Calculated properties

DFT-PBEsol run on zeta-Mn2N (No. 60), +2.4% uniaxial strain along [001], other dimensions held finished: density of states within about 0.4 eV of the Fermi level = 0.754 states/eV per atom, spin polarisation near the Fermi level = 3.18 %, largest spin moment on one atom = 2.152 μB [measured: unstrained Mn2N (orthorhombic, Pbcn): ordered moment = 1.6 μB (for Mn, 120 K)]
rigid-ion Morse (force field) run on rhombohedral Al2O6SrZr (No. 155) finished: volume = 10.4 Å³/atom
CHGNet 0.3.0 (machine-learned potential) run on Sn3Ge3Se3TeS2 (Amm2), at 1 GPa (remark: doubtful: it relaxed to a cell whose proportions differ from the given one's by over 8%) finished: volume = 25.6 Å³/atom
SevenNet-0 (machine-learned potential) run on Mo3S4Se2, isolated sheet, +0.5% biaxial strain in its plane finished: energy relative to the unstrained cell = 0.707 meV/atom, mean in-plane stress, positive in tension = 0.743 N/m
MACE-MPA-0 (machine-learned potential) run on Ba2AlNbO6 (Fm-3m) finished: formation energy = -3.03 eV/atom
MACE-MPA-0 (machine-learned potential) run on monoclinic Al4MnTe8Zn (No. 5), +1% biaxial strain in the (001) plane finished: volume = 32.4 Å³/atom
DFT-PBE run on OPb, isolated sheet finished: calculated band gap = 2.44 eV
GFN1-xTB (tight binding) run on monoclinic Al2As4BGa (No. 8), +2.4% uniaxial strain along [100], other dimensions held finished: energy relative to the unstrained cell = 4.687 meV/atom, uniaxial stress, positive in tension = 3.071 GPa
DFT-r2SCAN run on ordered ZrS1.5Se0.5, isolated sheet, +1.6% biaxial strain in its plane (remark: doubtful) finished: hole mass (harmonic mean over directions) = 1.410 m_e
r2SCAN+rVV10 run on orthorhombic AsGaInP (No. 25) (remark: doubtful: it includes the strain energy of another functional's geometry) finished: formation energy = -0.37 eV/atom
PET-MAD-S 1.6 (machine-learned potential) run on monoclinic GaS10Sb4V (No. 8) finished: shear modulus (Hill average) = 13.71 GPa, Young's modulus (Hill average) = 34.83 GPa, Poisson's ratio (Hill average) = 0.270, longitudinal speed of sound in a polycrystal = 3.353 km/s, transverse speed of sound in a polycrystal = 1.881 km/s, elastic Debye temperature = 213.5 K
DFT-PBE run on hexagonal Bi3GaSc2 (No. 187) finished: density of states within about 0.2 eV of the Fermi level = 0.679 states/eV per atom
GFN1-xTB (tight binding) run on orthorhombic As4In6NP (No. 25), -1.2% biaxial strain in the (001) plane finished: energy relative to the unstrained cell = 1.344 meV/atom, mean in-plane stress, positive in tension = -0.705 GPa
DFT-r2SCAN run on monoclinic F6FeMnRb (No. 15) finished: largest spin moment on one atom = 4.570 μB
AM05 run on monoclinic GePdPt5Si5 (No. 6) finished: density of states within about 0.4 eV of the Fermi level = 0.205 states/eV per atom
DFT-r2SCAN run on tetragonal AlLa2O6Sc (No. 87), +1.6% biaxial strain in the (001) plane, other dimensions held finished: calculated band gap = 4.09 eV
DFT-PBEsol run on YGaAl2N4 (P-42m), -0.5% uniaxial strain along [001] finished: calculated smallest direct gap = 2.519 eV
SevenNet-0+D3(BJ) (machine-learned potential) run on Al3As2Sb (P3m1), +1% biaxial strain in the (0001) plane finished: energy relative to the unstrained cell = 1.744 meV/atom, mean in-plane stress, positive in tension = 1.113 GPa
DFT-PBE run on A15 AuNb3 finished: density = 11.03 g/cm³, mean distance to the nearest neighbour = 2.694 Å, lattice constant a = 5.233 Å, mean distance from the Au site to its 12 nearest neighbours = 2.925 Å [measured: a = 5.198 Å (diffraction)]
PET-OMat-S+D3(BJ) (machine-learned potential) run on trigonal Ga3InSe3Te (No. 156) finished: elastic constant C44 = 8.72 GPa, Poisson's ratio (Hill average) = 0.273
DFT-PBEsol run on tetragonal HfNb2O6 (No. 139) finished: volume = 10.2 Å³/atom
DFT-PBEsol run on tetragonal F6KNb (No. 132) finished: formation energy = -3.18 eV/atom
DFT-PBE run on orthorhombic BaS3Sn (No. 74) finished: volume = 26.1 Å³/atom
DFT (LDA) run on rhombohedral GaInSe3 (No. 155) finished: volume = 23.0 Å³/atom